Computed values

## Mn3CrSe6 (R-3)
HSE results
calculated E_gap: 0.00 eV

## α-BeH2 (Ibam)
HSE results
calculated E_gap: 6.72 eV

## β-NaFeO2-type CdGeN2
HSE results
calculated E_gap: 2.26 eV

## TlBrF (P4/mbm)
HSE results
calculated E_gap: 2.27 eV

## ordered Mg0.5Zn0.5S (Pmn2_1)
HSE results
calculated E_gap: 3.89 eV

## pyrochlore Lu2Ge2O7
HSE results
calculated E_gap: 5.29 eV

## BaZn2(BO3)2 (P2_12_12_1)
HSE results
calculated E_gap: 5.21 eV

## ordered Mg0.25Zn0.75S (P-43m)
r²SCAN+rVV10 results
calculated E_gap: 2.93 eV
experiment: Mg0.25Zn0.75S (alloy, P63mc): band gap = 3.95 eV (film, 300 K, optical transmission)

## ordered Mg0.5Zn0.5Te0.5Se0.5 (Pca2_1)
HSE results
calculated E_gap: 2.78 eV

## ordered In0.25Al0.75N (Cm)
r²SCAN results
calculated E_gap: 2.75 eV

## CaPbTe2 (R-3m)
HSE results
calculated E_gap: 2.03 eV

## Heusler Cu2ZrAl
GGA-PBEsol results
calculated E_gap: 0.00 eV

## Ca4GaSn3 (Pmm2)
r²SCAN+rVV10 results
calculated E_gap: 0.00 eV

## KLa5Te8 (I-4)
HSE results
calculated E_gap: 1.84 eV

## MgWF6 (R-3)
HSE results
calculated E_gap: 2.11 eV

## SbSiTe3 (R-3)
HSE results
calculated E_gap: 1.05 eV
experiment: band gap = 0.6 eV (powder, optical absorption edge)